Simulation summary

With r²SCAN, we obtain for HoGa2 (space group P6/mmm) a mean atomic volume of 20.4 Å3/atom. Measurements on it find a volume of 20.51 Å³/atom (diffraction).
With r²SCAN, we obtain for NaLiTlBi (space group P4/nmm) a mean atomic volume of 25.5 Å3/atom.